SnCoLi2S4 in I-42m / r2SCAN / volumetric mass density 3.180 g/cm3 / ⟨dNN⟩ 2.346 Å / a-axis length 5.403 Å / unit-cell parameter c 11.44 Å / average distance from the Li site to its 4 nearest neighbors 2.411 Å [expt.: SnCoLi2S4 (monoclinic, Pc): density = 3.139 g/cm³ (calculated from X-ray cell)]
GaSeF in R3m, at 6 GPa / TM / theoretical minimum direct band gap 2.943 eV
PtBa in P6_3/mmc / optB86b-vdW / theoretical VBM–CBM gap 0.00 eV
Ir3Ga2Al in P4/mmm, +0.75% biaxial strain in the (001) plane / r2SCAN / lowest zone-centre optic mode frequency (negative when imaginary) 68.21 cm-1
PbCd3Zn2Se6 in Cm / r2SCAN / relative permittivity εr (electronic contribution, averaged over directions) 7.076 / zero-frequency electronic refractive index (directional average) 2.660
Rb2KTeF in P4/mmm / N12-SX / theoretical minimum direct band gap 3.066 eV
WC-type MoN in P-6m2 / PET-MAD-S 1.6 (machine-learned potential) (remark: without LO-TO splitting) / ω_max(Γ) 392 cm-1
RuZr2 in P-3m1 / HSE06 / bulk modulus B0 150 GPa
AlGaIn3P5 in Cm / BLYP / formation energy -0.43 eV atom⁻¹
SO2 in Aea2 / PBEsol+D3(BJ) (remark: without LO-TO splitting) / ω_max(Γ) 1278 cm-1 [expt.: highest zone-centre phonon = 1322 cm⁻¹ (infrared absorption)]
SnAg2H6 in P-3m1 / HSE06 (remark: doubtful: it relaxed to a cell whose proportions differ from the given one's by over 8%) / theoretical VBM–CBM gap 0.00 eV
MoWTaTi in Cmm2 / HSE06 / formation energy -0.02 eV atom⁻¹